| Formula | Space group | System | Functional | Remark | top zone-centre optical mode [1/cm] | experiment |
|---|---|---|---|---|---|---|
| NbIr3 | P63/mmc | - | HSE | without LO-TO splitting | 221 | - |
| scandium monogermanide (ScGe) | Cmcm | [001]–[100] shear strain: +3% | r²SCAN | without LO-TO splitting | 278 | - |
| wurtzite SiGe | P63mc | +1.2% shear strain between [11-20] and [0001] | LDA | without LO-TO splitting | 414 | Si0.5Ge0.5 (diamond-type random alloy, Fd-3m): highest zone-centre phonon 490 cm⁻¹ (film, 300 K, Raman scattering) |
| Fe2 Ge1 Sn1 | Fm-3m | lattice parameters set to Fe2AlGe values | SevenNet-0 (machine-learned potential) | without LO-TO splitting | 311 | - |
| Cd8 S6 Se1 Te1 | R3m | [0001] axis strained by +2%, remaining dimensions unchanged | Stillinger-Weber (force field) | without LO-TO splitting | 369 | - |
| Cu4 Hf1 Zn1 | F-43m | - | HISS+SOC | without LO-TO splitting | 344 | - |
| Al1 As1 Ga3 N3 | Pm | +2.4% biaxial strain in (001), no Poisson relaxation | SevenNet-0 (machine-learned potential) | without LO-TO splitting | 485 | - |
| In1 Sc3 Te6 Tl2 | C2/m | - | r²SCAN | without LO-TO splitting | 233 | - |
| hexagonal diamond elemental tin | - | - | MACE-MPA-0 (machine-learned potential) | without LO-TO splitting | 164 | Sn (beta-Sn, body-centred tetragonal, I41/amd): highest zone-centre phonon 125.1 cm⁻¹ (300 K, Raman scattering) |
| tantalum(IV) selenide (TaSe2) | R-3m | +3% biaxial strain in (0001), no Poisson relaxation | optB88-vdW | without LO-TO splitting | 241 | - |
| chalcopyrite zinc silicon nitride | - | biaxial ε_∥ = +2%, (110) plane | LDA | without LO-TO splitting | 861 | - |
| As1 In6 P2 Sb3 | P3m1 | - | GGA-PBEsol | without LO-TO splitting | 300 | - |
| Cl4 Se1 Te3 Zr2 | Cm | - | r²SCAN | without LO-TO splitting | 279 | - |
| Cu1 K2 Rb1 Se2 | I4/mmm | - | PET-MAD-S 1.6 (machine-learned potential) | without LO-TO splitting | 333 | - |
| Ag2 Cu1 Mo2 | I4mm | [001] axis strained by +2.4%, remaining dimensions unchanged | EAM (force field) | doubtful: it relaxed to a cell whose proportions differ from the given one's by over 8%; without LO-TO splitting | 194 | - |
| Mo1 Nb1 Si6 Ti1 | P2 | - | MACE-MPA-0 (machine-learned potential) | without LO-TO splitting | 409 | - |